{"formula": "Cu4 La1 Ni1", "sg": "Cmmm", "xc": "PET-OMat-S (machine-learned potential)", "polycrystalline shear modulus in the Voigt-Reuss-Hill approximation [GPa]": 37.15, "Young's modulus (Voigt–Reuss–Hill average) [GPa]": 99.61, "maximum zone-centre vibrational frequency of the computational cell [cm-1]": 255.6, "mixing energy relative to LaNi5 and LaCu5 in the P6/mmm structure [meV atom⁻¹]": -12.76, "polycrystalline Poisson's ratio ν (Hill average)": 0.341, "longitudinal wave speed cL in a polycrystal [km/s]": 4.358}
{"formula": "ordered Ta0.2Nb0.8Ru", "sg": "C2/m", "xc": "SevenNet-0 (machine-learned potential)", "polycrystalline shear modulus in the Voigt-Reuss-Hill approximation [GPa]": 12.75, "Young's modulus (Voigt–Reuss–Hill average) [GPa]": 37.47, "polycrystalline Poisson's ratio ν (Hill average)": 0.470, "longitudinal wave speed cL in a polycrystal [km/s]": 4.550, "isotropic aggregate VS [km/s]": 1.085, "Debye characteristic temperature from elastic data [K]": 145.7}
{"formula": "ordered W0.25Mo0.75", "sg": "Cmme", "xc": "EAM (force field)", "polycrystalline shear modulus in the Voigt-Reuss-Hill approximation [GPa]": 132.5, "Young's modulus (Voigt–Reuss–Hill average) [GPa]": 342.7}
{"formula": "Al1 As3 Ga1 In1", "sg": "Imm2", "xc": "PET-OMat-S (machine-learned potential)", "polycrystalline shear modulus in the Voigt-Reuss-Hill approximation [GPa]": 32.70, "Young's modulus (Voigt–Reuss–Hill average) [GPa]": 82.46}
{"formula": "KRbMn2F6", "sg": "Fm-3m", "xc": "PET-OMat-S+D3(BJ) (machine-learned potential)", "remark": "not the ground state", "polycrystalline shear modulus in the Voigt-Reuss-Hill approximation [GPa]": 30.04, "Young's modulus (Voigt–Reuss–Hill average) [GPa]": 77.67, "maximum zone-centre vibrational frequency of the computational cell [cm-1]": 490.9, "mixing energy relative to RbMnF3 and KMnF3 in the Pm-3m structure [meV atom⁻¹]": 0.769, "polycrystalline Poisson's ratio ν (Hill average)": 0.293, "longitudinal wave speed cL in a polycrystal [km/s]": 5.234}
{"formula": "Ag1 Al3 Cu2 O6", "sg": "C2/m", "xc": "MACE-MPA-0 (machine-learned potential)", "polycrystalline shear modulus in the Voigt-Reuss-Hill approximation [GPa]": 73.19, "Young's modulus (Voigt–Reuss–Hill average) [GPa]": 190.5}
{"formula": "Co1 Ge1 Ru1 Si1", "sg": "P2_1", "xc": "SevenNet-l3i5 (machine-learned potential)", "polycrystalline shear modulus in the Voigt-Reuss-Hill approximation [GPa]": 50.28, "Young's modulus (Voigt–Reuss–Hill average) [GPa]": 138.6, "polycrystalline Poisson's ratio ν (Hill average)": 0.378, "longitudinal wave speed cL in a polycrystal [km/s]": 5.550, "isotropic aggregate VS [km/s]": 2.455, "Debye characteristic temperature from elastic data [K]": 351.1}
{"formula": "In6 S1 Te5", "sg": "Cm", "xc": "SevenNet-l3i5+D3(BJ) (machine-learned potential)", "polycrystalline shear modulus in the Voigt-Reuss-Hill approximation [GPa]": 10.98, "Young's modulus (Voigt–Reuss–Hill average) [GPa]": 28.69, "maximum zone-centre vibrational frequency of the computational cell [cm-1]": 218.5, "polycrystalline Poisson's ratio ν (Hill average)": 0.307}
{"formula": "Ba4 Br1 Cl1 F4 I2", "sg": "I4mm", "xc": "r2SCAN meta-GGA", "polycrystalline shear modulus in the Voigt-Reuss-Hill approximation [GPa]": 15.27, "Young's modulus (Voigt–Reuss–Hill average) [GPa]": 38.99, "maximum zone-centre vibrational frequency of the computational cell [cm-1]": 297.5, "mixing energy relative to Ba2F2BrI and Ba2F2ClI in the P4mm structure [meV atom⁻¹]": 1.083, "polycrystalline Poisson's ratio ν (Hill average)": 0.277, "longitudinal wave speed cL in a polycrystal [km/s]": 3.152}
{"formula": "Mg1 O3 Si1", "sg": "C2/m", "xc": "rigid-ion Morse (force field)", "polycrystalline shear modulus in the Voigt-Reuss-Hill approximation [GPa]": 81.21, "Young's modulus (Voigt–Reuss–Hill average) [GPa]": 205.2, "polycrystalline Poisson's ratio ν (Hill average)": 0.264, "longitudinal wave speed cL in a polycrystal [km/s]": 8.778, "isotropic aggregate VS [km/s]": 4.973, "Debye characteristic temperature from elastic data [K]": 760.3, "experimental value": "Mg1 O3 Si1 (Pbca): Poisson's ratio 0.215 (295 K, Voigt-Reuss-Hill average of measured elastic constants), Debye temperature 732 K (single crystal, from elastic constants, mean sound speed from measured single-crystal elastic constants); Mg1 O3 Si1 (bridgmanite, Pnma): shear modulus 184.2 GPa; Mg1 O3 Si1 (orthorhombic): transverse speed of sound 4.864 km/s (single crystal, 298 K, Hill average from single-crystal elastic constants, Brillouin scattering); Mg1 O3 Si1 (perovskite, Pnma): longitudinal speed of sound 10.94 km/s (298 K, isotropic average); Mg1 O3 Si1 (phase not stated): Young's modulus 90 GPa (ceramic)"}
{"formula": "chalcopyrite AgGaTe2", "xc": "r2SCAN meta-GGA", "polycrystalline shear modulus in the Voigt-Reuss-Hill approximation [GPa]": 18.13, "Young's modulus (Voigt–Reuss–Hill average) [GPa]": 48.14, "elastic modulus C11 [GPa]": 63.13, "elastic modulus C12 [GPa]": 37.99, "elastic modulus C13 [GPa]": 39.39, "elastic modulus C33 [GPa]": 58.91}
{"formula": "Al3 Ge2 Mo3 Si1", "sg": "C2", "xc": "PET-OMat-S (machine-learned potential)", "polycrystalline shear modulus in the Voigt-Reuss-Hill approximation [GPa]": 98.30, "Young's modulus (Voigt–Reuss–Hill average) [GPa]": 245.3, "maximum zone-centre vibrational frequency of the computational cell [cm-1]": 387.3, "mixing energy relative to MoAlGe and MoAlSi in the P3212 structure [meV atom⁻¹]": 2.245, "polycrystalline Poisson's ratio ν (Hill average)": 0.248, "longitudinal wave speed cL in a polycrystal [km/s]": 6.617}
{"formula": "Y2ScInN4", "sg": "C2/m", "xc": "PET-OMat-S (machine-learned potential)", "polycrystalline shear modulus in the Voigt-Reuss-Hill approximation [GPa]": 98.15, "Young's modulus (Voigt–Reuss–Hill average) [GPa]": 244.8, "polycrystalline Poisson's ratio ν (Hill average)": 0.247, "longitudinal wave speed cL in a polycrystal [km/s]": 6.953, "isotropic aggregate VS [km/s]": 4.031, "Debye characteristic temperature from elastic data [K]": 559.0}
{"formula": "Bi1 In1 Li1 Sb7 Te14", "sg": "Pm", "xc": "MACE-MPA-0+D3(BJ) (machine-learned potential)", "polycrystalline shear modulus in the Voigt-Reuss-Hill approximation [GPa]": 17.92, "Young's modulus (Voigt–Reuss–Hill average) [GPa]": 46.40, "maximum zone-centre vibrational frequency of the computational cell [cm-1]": 226.9, "polycrystalline Poisson's ratio ν (Hill average)": 0.294, "longitudinal wave speed cL in a polycrystal [km/s]": 3.044, "isotropic aggregate VS [km/s]": 1.643}
{"formula": "CoAu", "sg": "P4/mmm", "xc": "PET-OMat-S (machine-learned potential)", "polycrystalline shear modulus in the Voigt-Reuss-Hill approximation [GPa]": 47.56, "Young's modulus (Voigt–Reuss–Hill average) [GPa]": 129.2, "mixing enthalpy (reference states: Au and Co, both in space group Fm-3m) [meV atom⁻¹]": 245.7, "polycrystalline Poisson's ratio ν (Hill average)": 0.358, "longitudinal wave speed cL in a polycrystal [km/s]": 3.845, "isotropic aggregate VS [km/s]": 1.806}
{"formula": "Ge1 S4 Se4 Sn3", "sg": "P3m1", "xc": "PBE+D3(BJ)", "polycrystalline shear modulus in the Voigt-Reuss-Hill approximation [GPa]": 21.55, "Young's modulus (Voigt–Reuss–Hill average) [GPa]": 53.94, "elastic modulus C11 [GPa]": 118.3, "elastic modulus C12 [GPa]": 33.20, "elastic modulus C13 [GPa]": 15.35}